DFT results

PET-OMAD-S (machine-learned potential) predicts that BeCd2ZnTe4 [No. 160] (+2% (0001) biaxial strain) (remark: without LO-TO splitting) has a maximum zone-center phonon frequency (no LO-TO splitting) of 462 cm^-1.
MACE-MPA-0+D3(BJ) (machine-learned potential) gives ordered BeCd0.5Hg0.5S2 [No. 82] a formation enthalpy of -0.8 eV per atom.
LDA predicts that CaCo2Si2 [No. 139] (+2% axial strain in the [110] direction) has a N(E) within ~0.2 eV of EF of 0.510 states/eV per atom.
r²SCAN predicts that PtNiGeSi [Pmn21] has a formation enthalpy of -0.5 eV per atom.
Experimentally, LaScO3 (Pnma) has a volume of 13.31 Å³/atom (diffraction). r²SCAN+SOC predicts that orthorhombic LaScO3 [No. 62] has a mean atomic volume of 13 Å3/atom.
HSE06+D3 gives γ-GaSe [R3m] (+2.4% uniaxial strain along [1-100], other dimensions held) a mean NN distance of 2.458 angstrom, a min. Ga–1NN distance of 2.451 angstrom and a longest Ga bond length in the first coordination shell of 2.482 angstrom.
optB88-vdW gives Rb2MgC2O6 [No. 166] a computed Eg of 4.0 eV.
GGA-PBEsol gives LaAgZnAs2 [No. 156] (remark: without LO-TO splitting) a maximum zone-center phonon frequency (no LO-TO splitting) of 193 cm^-1.